Computed values

| Crystal | Symmetry | Case | Theory | Remark | Result | expt. |
|---|---|---|---|---|---|---|
| BeZnO2 | P3m1 | (11-20) surface, 4.5 Å film | DFT-LDA | - | specific surface energy 1.46 J m⁻² | - |
| ZrGeO4 (zirconium germanate) | I-4m2, tetragonal | - | GGA-PBEsol | - | enthalpy of formation -2.53 eV per atom | - |
| ordered K0.5Na0.5H(110) | P4/mmm, tetragonal | 12.8 Å film | rSCAN | - | electron affinity 0.83 eV | - |
| Pt3SSe5 | P31m, trigonal | - | PBE+D3(BJ) | - | lattice constant a 6.467 Å; unit-cell parameter c 4.843 Å; calculated density 9.580 g/cc; average nearest-neighbor distance ⟨dNN⟩ 2.476 Å; mean interlayer d-spacing 4.843 Å | - |
| ordered Si0.5Ge0.25Sn0.25 | P-4m2, tetragonal | neutral interstitial lithium atom (Li_i), 32-atom cell, from the pure elements | SevenNet-l3i5 (machine-learned potential) | - | formation energy E_f -0.18 eV | - |
| anatase titanium dioxide | I4_1/amd, tetragonal | hafnium dopant on a titanium site (Hf_Ti), 1 in 10 | GFN1-xTB (tight binding) | - | calculated largest Eg near the Fermi energy 1.990 eV; calculated E_LUMO − E_HOMO 1.990 eV | undoped TiO2 (anatase, I41/amd): band gap = 3.2 eV |
| TiGePTe2 | R3m, rhombohedral | - | PET-OMat-S (machine-learned potential) | doubtful: it includes the strain energy of another functional's geometry | enthalpy of formation -0.30 eV per atom | - |
| VMo3Te5S3 | Pm, monoclinic | - | r2SCAN+D3(BJ) | - | electronic density of states near the Fermi level (within about 0.4 eV) 0.399 states/eV per atom; E_mix (ref. VMo3Te8 and VMo3S8, both Pm) 11.19 meV per atom | - |
| Sn2GeSiO8 | Cmmm, orthorhombic | neutral interstitial hydrogen atom (H_i), 24-atom cell, from the pure elements | GGA-PBE | - | formation energy E_f 0.89 eV | - |
| ordered Sn0.25Si0.25Ge0.5 | R3m, rhombohedral | - | MACE-MPA-0 (machine-learned potential) | - | atomic volume 25.3 Å3/atom | - |
| Mg2Zn3O5 | R3m | neutral O vacancy (site 4 of 5), 30-atom cell, from the pure elements | GGA-PBE | - | formation energy E_f 4.21 eV | - |
| ZrSi4GeN8 | I-4, tetragonal | - | GFN1-xTB (tight binding) | - | frequency of the highest optical mode at Γ in the computed cell 848.2 1/cm | - |
| InGaZnO4 | R3m | (11-20) surface, 8.3 Å film | GGA-PBEsol | - | average nearest-neighbor distance ⟨dNN⟩ 1.944 Å; height difference between the highest and lowest nuclei in the film 6.828 Å; closest atom–atom distance 1.851 Å | - |
| Hf3WAl2C2 | P3m1 | P substituting for C (next to 3 Hf and 3 W), 1 in 8 | GGA-PBEsol | - | lattice constant a 3.219 Å; unit-cell parameter c 14.04 Å; average nearest-neighbor distance at the 6-coordinate dopant site 2.384 Å; relative change in mean atomic volume 2.864 % | - |
| ordered MoTe0.75S1.25 | Cm, monoclinic | - | PET-OMat-S+D3(BJ) (machine-learned potential) | - | Hill-averaged shear modulus GH 33.50 GPa; modulus of elasticity (Hill average) 83.93 GPa; Poisson's ratio νH in the Hill approximation 0.253 | - |
| rock-salt zirconium carbide(001) | Fm-3m, cubic | 9.3 Å film | SevenNet-0 (machine-learned potential) | - | specific surface energy 1.68 J m⁻² | ZrC (Fm-3m): mean surface energy = 0.9 J/m² |
| ordered NbAs0.75P0.25 | Cm, monoclinic | - | r²SCAN | - | lattice constant a 12.17 Å; b 3.435 Å; unit-cell parameter c 6.846 Å; calculated density 7.583 g/cc; average nearest-neighbor distance ⟨dNN⟩ 2.576 Å; β (conventional cell) 106.3 degrees | - |
| Na3CaYSe4 | P-43m, cubic | lead dopant on an yttrium site (Pb_Y), 1 in 4 | GGA-PBEsol | - | calculated largest Eg near the Fermi energy 2.425 eV; calculated E_LUMO − E_HOMO 0.174 eV | - |
| ScZnInO4(11-20) | R3m, rhombohedral | 3.4 Å film | GGA-PBE | - | valence band maximum below the vacuum level 5.97 eV | - |
| HfWN2 | P-6m2, hexagonal | - | vdW-DF2 | - | electronic density of states near the Fermi level (within about 0.4 eV) 0.320 states/eV per atom | - |
| ordered Cd0.5Zn0.5Se(11-20) | P3m1, trigonal | 12.4 Å film | r²SCAN | - | valence band maximum below the vacuum level 5.97 eV | - |
| ZrAgCu4 | F-43m, cubic | tantalum dopant on a zirconium site (Ta_Zr), 1 in 4 | GGA-PBEsol | - | lattice constant a 6.878 Å; average nearest-neighbor distance at the 16-coordinate dopant site 2.858 Å; relative change in mean atomic volume -1.159 % | - |
| ordered In0.4Ga0.6As(11-20) | R3m, rhombohedral | 8.2 Å film | GGA-PBEsol | - | specific surface energy 0.56 J m⁻² | - |
| Ga3P2As | Imm2 | - | RPBE | - | calculated smallest direct gap 1.220 eV | - |
| LaFe4P12 | Im-3 | neutral P vacancy, 34-atom cell, from the pure elements | r²SCAN | doubtful: it includes the strain energy of another functional's geometry | formation energy E_f 2.96 eV | - |
| Si3GeO8 | P3 | - | GGA-PBE | doubtful: the cell and its end members may not have kept one structure | E_mix (ref. SiO2 and GeO2, both P6322) 6.434 meV per atom | - |
| gamma-Nb4N3 | I4/mmm | - | GGA-PBE | - | lattice constant a 4.399 Å; unit-cell parameter c 8.655 Å | a = 4.386, c = 8.683 Å (γ) |
| ordered MoS1.5Se0.5 | Pmn2_1, orthorhombic | nanosheet, 2 layers | HSE06@PBE | - | calculated energy band gap 1.63 eV | MoS1.5Se0.5 (alloy, P63/mmc): optical gap = 1.79 eV (1 layer, photoluminescence) |
| BP (boron phosphide) | P6_3/mmc, hexagonal | nanosheet, 2 layers | rev-vdW-DF2 | - | energy of cleavage 0.37 J m⁻² | - |
| O3-NaCoO2 | R-3m | (11-20) surface, 8.7 Å film | GGA-PBE | - | calculated energy band gap 0.00 eV | - |
| MnNiP | P-62m | neutral P-on-Mn antisite, 27-atom cell | r²SCAN | - | electronic density of states near the Fermi level (within about 0.4 eV) 0.507 states/eV per atom; degree of spin polarisation around EF -9.01 %; total magnetic moment per cell 24.68 Bohr magnetons; largest local spin magnetic moment μ_spin 3.152 Bohr magnetons | - |
| α-Si3N4 | P31c | neutral N interstitial, 28-atom cell, N-rich | GGA-PBE | doubtful: it includes the strain energy of another functional's geometry | formation energy E_f 5.30 eV | - |